Cs2Y2PaSe6 (space group C2/m) by HSE06 → calculated Eg (direct) 2.11 eV
Bi2MoO6 (space group P4_2/mnm) by HSE06 → calculated Eg (direct) 1.80 eV, calculated band gap including spin-orbit coupling 1.41 eV, calculated minimum vertical band gap in the presence of SOC 1.59 eV; vs experiment: Bi2MoO6 (orthorhombic gamma (Aurivillius), Pca21): band gap 2.64 eV (powder, UV-visible diffuse reflectance)